[HSE06] MgGeP2 (magnesium germanium phosphide) (Pmc21): net moment = 0.00 μB/atom
[r²SCAN+U+rVV10] KVCl3 (P63/mmc): net moment = 0.00 μB/atom
[r2SCAN] In3SbAs2 (Imm2): net moment = 0.00 μB/atom
[PBE] USbTe (P4/nmm): net moment = 0.87 μB/atom; vs measured: saturation moment per atom 0.6433 μB (2 K, vibrating-sample magnetometry)
[PBEsol] intermetallic Li4NdPt2 (P42/mnm) (remark: 4f moments left out): net moment = 0.00 μB/atom
[r2SCAN] K2NiF4-type Sr2HfO4: net moment = 0.00 μB/atom
[r²SCAN+rVV10] indium bismuth antimonide In5BiSb4 (I-4): net moment = 0.00 μB/atom
[r2SCAN] Fe8Co2Be5Si5 (I4/m): net moment = 0.00 μB/atom
[r²SCAN+U] cobalt tin fluoride CoSnF7 (Cmcm): net moment = 0.00 μB/atom
[r2SCAN] NiTa2Se7 (C2/m): net moment = 0.00 μB/atom
[r²SCAN+rVV10] K2TaCl6 (potassium hexachlorotantalate(IV)) (I4/mmm): net moment = 0.00 μB/atom
[PBE] cesium gallium selenide CsGaSe2 (C2/c): net moment = 0.00 μB/atom
[r2SCAN] intermetallic CePdSn (Pnma): net moment = 0.00 μB/atom
[r²SCAN+U+rVV10] Mn2(SO4)(OH)2 (C2/c): net moment = 0.00 μB/atom
[PBE+U] lithium manganese rhenium oxide LiMn2ReO6 (R3): net moment = 0.00 μB/atom
[r2SCAN] rubidium silver fluoride RbAgF2 (Pa-3): net moment = 0.00 μB/atom
[r2SCAN] lithium iron fluoride LiFeF4 (P21/c): net moment = 0.00 μB/atom
[PBE] intermetallic MnRh (Pbcm): net moment = 0.00 μB/atom
[r2SCAN] β-magnesium sulfate: net moment = 0.00 μB/atom
[r2SCAN] Be4Ti4N7 (P-3m1): net moment = 0.00 μB/atom
[r²SCAN+rVV10] cesium cadmium antimonide CsCdSb (I41md): net moment = 0.00 μB/atom
[PBE] sodium chromium selenide NaCrSe2 (R-3m): net moment = 0.75 μB/atom; vs measured: saturation moment per atom 0.75 μB (single crystal, in a saturating field, 2 K, SQUID magnetometry)
[HSEsol] lithium cadmium indium selenide LiCd2InSe4 (Cm): net moment = 0.00 μB/atom
[r²SCAN0] SiO2 (silica) (Ama2): net moment = 0.00 μB/atom
[r2SCAN] Ti3Co4Ge2Si (P3m1): net moment = 0.00 μB/atom
[r²SCANh] Li4CuAlSe4 (P-42m): net moment = 0.00 μB/atom
[r2SCAN] Be2MnO3 (Cmc21): net moment = 0.00 μB/atom
[r²SCAN+U] Mn2OCl2 (Fddd): net moment = 0.00 μB/atom
[r²SCAN+rVV10] KCrO2(AsO4) (P-1): net moment = 0.00 μB/atom
[r2SCAN] Rh7B2 (C2/m): net moment = 0.35 μB/atom
[r²SCAN+U] BeV2O4 (P21/c): net moment = 0.57 μB/atom
[r2SCAN] CaIBr (calcium bromide iodide) (I4/m): net moment = 0.00 μB/atom